DFT results

Within r2SCAN meta-GGA, Ti4Ta2C3As3 [C2/c, no. 15] is found to have a field gradient Vzz (Ta) of 3.06 ×10²¹ V/m², a field gradient's asymmetry (Ta) of 0.20, a quadrupole coupling size (Ta) of 234 MHz and a highest NQR line (Ta) of 50.0 MHz.
Within r2SCAN meta-GGA, Nd4Re2O11 [P42/n, no. 86] is found to have a field gradient Vzz (Re) of 33.0 ×10²¹ V/m², a field gradient's asymmetry (Re) of 0.13, a quadrupole coupling size (Re) of 1547 MHz and a highest NQR line (Re) of 462 MHz.
Li2TaO3 [Immm, no. 71] was studied in r2SCAN meta-GGA, where its field gradient Vzz (Li) equals -0.10 ×10²¹ V/m², its field gradient's asymmetry (Li) equals 0.03, its quadrupole coupling size (Li) equals 0.101 MHz, its highest NQR line (Li) equals 0.050 MHz, its field gradient Vzz (Ta) equals 5.02 ×10²¹ V/m² and its field gradient's asymmetry (Ta) equals 0.18.
La2Ir3PtGe4 [P-4m2, no. 115] was studied in r2SCAN meta-GGA, where its field gradient Vzz (La) equals 5.76 ×10²¹ V/m², its field gradient's asymmetry (La) equals 0.22, its quadrupole coupling size (La) equals 28.7 MHz and its highest NQR line (La) equals 6.11 MHz.
CsGaUI6 [P-31c, no. 163] was studied in r2SCAN+U, where its field gradient Vzz (Cs) equals -1.93 ×10²¹ V/m², its field gradient's asymmetry (Cs) equals 0.33, its quadrupole coupling size (Cs) equals 0.160 MHz, its highest NQR line (Cs) equals 0.034 MHz, its field gradient Vzz (Ga) equals 0.19 ×10²¹ V/m² and its field gradient's asymmetry (Ga) equals 0.85.
Sr2PdIn7 [P-4m2, no. 115] was studied in r2SCAN meta-GGA, where its field gradient Vzz (Sr) equals -1.95 ×10²¹ V/m², its field gradient's asymmetry (Sr) equals 0.59, its quadrupole coupling size (Sr) equals 14.4 MHz, its highest NQR line (Sr) equals 2.33 MHz, its field gradient Vzz (Pd) equals -1.29 ×10²¹ V/m² and its field gradient's asymmetry (Pd) equals 0.00.
K2Li2NpSe4 [C2/m, no. 12] was studied in r2SCAN+rVV10, where its field gradient Vzz (K) equals -0.53 ×10²¹ V/m², its field gradient's asymmetry (K) equals 0.17, its quadrupole coupling size (K) equals 0.779 MHz, its highest NQR line (K) equals 0.391 MHz, its field gradient Vzz (Li) equals -0.03 ×10²¹ V/m² and its field gradient's asymmetry (Li) equals 0.41.
GdFe4Al8 [I4/mmm] was studied in r2SCAN meta-GGA, where its field gradient Vzz (Gd) equals 8.12 ×10²¹ V/m², its field gradient's asymmetry (Gd) equals 0.00, its quadrupole coupling size (Gd) equals 249 MHz, its highest NQR line (Gd) equals 125 MHz, its field gradient Vzz (Fe) equals -2.19 ×10²¹ V/m² and its field gradient's asymmetry (Fe) equals 0.24.
Mg2IrGa3 [P63/mmc, no. 194] was studied in r2SCAN meta-GGA, where its field gradient Vzz (Mg) equals 0.94 ×10²¹ V/m², its field gradient's asymmetry (Mg) equals 0.00, its quadrupole coupling size (Mg) equals 4.54 MHz, its highest NQR line (Mg) equals 1.36 MHz, its field gradient Vzz (Ga) equals -7.77 ×10²¹ V/m² and its field gradient's asymmetry (Ga) equals 0.69.
Ba2BiScO6 [Fm-3m] was studied in r2SCAN meta-GGA, where its field gradient Vzz (Ba) equals 0.00 ×10²¹ V/m², its field gradient Vzz (Bi) equals 0.00 ×10²¹ V/m², its field gradient Vzz (Sc) equals 0.00 ×10²¹ V/m², its field gradient Vzz (O) equals 8.87 ×10²¹ V/m², its field gradient's asymmetry (O) equals 0.00 and its quadrupole coupling size (O) equals 5.49 MHz.
Within r2SCAN meta-GGA, TaW5 [Cmmm] is found to have a field gradient Vzz (Ta) of -1.20 ×10²¹ V/m², a field gradient's asymmetry (Ta) of 0.31, a quadrupole coupling size (Ta) of 92.1 MHz and a highest NQR line (Ta) of 19.5 MHz.
CaLa4Ru2 [P21/m, no. 11] was studied in r2SCAN meta-GGA, where its field gradient Vzz (Ca) equals 2.60 ×10²¹ V/m², its field gradient's asymmetry (Ca) equals 0.25, its quadrupole coupling size (Ca) equals 2.57 MHz and its highest NQR line (Ca) equals 0.547 MHz.
La2Pd3Al4Sn [P-4m2, no. 115] was studied in r2SCAN meta-GGA, where its field gradient Vzz (La) equals 6.76 ×10²¹ V/m², its field gradient's asymmetry (La) equals 0.70, its quadrupole coupling size (La) equals 33.7 MHz, its highest NQR line (La) equals 6.84 MHz, its field gradient Vzz (Sn) equals -13.3 ×10²¹ V/m² and its field gradient's asymmetry (Sn) equals 0.00.
Within r2SCAN+rVV10, 2H-niobium(IV) selenide is found to have a field gradient Vzz (Nb) of -7.92 ×10²¹ V/m², a field gradient's asymmetry (Nb) of 0.00, a quadrupole coupling size (Nb) of 61.3 MHz, a highest NQR line (Nb) of 10.2 MHz, a field gradient Vzz (Se) of -6.27 ×10²¹ V/m² and a field gradient's asymmetry (Se) of 0.00. In the lab, NbSe2 (P63/mmc) shows a quadrupole coupling of 62 MHz (for Nb, roughly, for ⁹³Nb, above the charge-density-wave transition, by nuclear magnetic resonance).
Within r2SCAN meta-GGA, Li2Ga2GeS6 [Fdd2] is found to have a field gradient Vzz (Li) of 0.139 ×10²¹ V/m², a field gradient's asymmetry (Li) of 0.75, a quadrupole coupling size (Li) of 0.134 MHz, a highest NQR line (Li) of 0.073 MHz, a field gradient Vzz (Ga) of 3.35 ×10²¹ V/m² and a field gradient's asymmetry (Ga) of 0.93.
Sr2CdRuO6 [C2/m, no. 12] was studied in r2SCAN meta-GGA, where its field gradient Vzz (Ru) equals 3.92 ×10²¹ V/m², its field gradient's asymmetry (Ru) equals 0.46, its quadrupole coupling size (Ru) equals 43.6 MHz and its highest NQR line (Ru) equals 12.6 MHz.